formula & space group & system & experiment & method & remark & result \\
\hline
Mg$_7$O$_{40}$RhSn$_{15}$Tl & P1 & (010) surface & - & r²SCAN & may be polar & surface energy 0.98 J/m2 \\
LaPrNi8Ru2 & Pmmm & (201) surface & - & r²SCAN & - & surface energy 1.86 J/m2 \\
W3Te2Se4 & C2/c & - & - & r2SCAN+rVV10 & - & magnetic moment 0.00 μB/atom \\
Ca$_4$InO & Cmcm & (110) surface & - & r2SCAN+rVV10 & - & surface energy 0.75 J/m2 \\
Hf$_5$O$_{12}$Rb$_4$ & P-3 & - & - & r2SCAN+rVV10 & - & magnetic moment 0.00 μB/atom \\
HfN$_3$Ta & R3c & - & - & r²SCAN & - & density 11.09 g/cm³; energy above competing phases 39 meV/atom; cohesive energy 7.25 eV/atom \\
B$_3$RuTi & R-3m & (0001) surface & - & r²SCAN & - & work function 4.86 eV \\
Ru$_4$Si$_3$ & Pnma & - & - & r2SCAN, from the Fermi surface & - & mean plasma frequency 2.70 eV \\
As$_2$Ba$_4$Se & Cc & - & - & r²SCAN & - & magnetic moment 0.00 μB/atom \\
BeS$_6$Si$_2$Sr & I4/mcm & - & - & r2SCAN+rVV10 & - & volume 22.5 Å³/atom \\
AgAs$_2$YZn & P3m1 & (0001) surface & - & r²SCAN & may be polar & surface energy 0.59 J/m2 \\
La$_4$O$_5$Te$_3$Th & P4/nmm & - & - & r²SCAN & - & bulk modulus 62 GPa \\
GaTa$_4$Te$_8$ & R3m & (11-20) surface & - & r²SCAN & - & adsorption energy of whole CH4 in r2SCAN -0.37 eV \\
Cs$_2$Li$_2$O$_4$Si & P-1 & - & - & HSE06 & - & calculated band gap 5.54 eV \\
F$_2$HOTl & C2 & - & - & r2SCAN+rVV10 & - & formation energy -1.49 eV/atom \\
C$_3$Mo$_2$Zr & P6$_3$/mmc & - & - & LDA & - & density 8.27 g/cm³; energy above competing phases 36 meV/atom; states at Fermi level 0.21 per eV per atom \\
Nb4MoGe5Sb5 & P4/nmm & - & - & r²SCAN & - & calculated band gap 0.00 eV \\
La$_2$Ni$_2$Se & Cmmm & - & - & r²SCAN & - & magnetic moment 0.00 μB/atom \\
hexagonal molybdenum ditelluride & - & - & volume = 24.96 Å³/atom (diffraction) & r2SCAN+rVV10 & - & volume 26.3 Å³/atom \\
CoSi$_3$Zr$_3$ & Pnma & - & - & r²SCAN & - & shear modulus 102 GPa; Young's modulus 252 GPa \\
K16Cd8Te15 & C2 & - & - & r2SCAN+rVV10 & - & volume 37.6 Å³/atom \\
WSi2N4 & P63/mmc & (0001) surface, slab: large & - & r²SCAN & - & adsorption energy of O by r2SCAN 3.42 eV \\
AgNpO4 & Pbcm & - & - & HSE06 & - & calculated band gap 2.09 eV \\
CsSb$_3$Ti$_3$ & C2/m & - & - & r2SCAN+rVV10 & the magnetic order is undecided & magnetic moment 0.00 μB/atom \\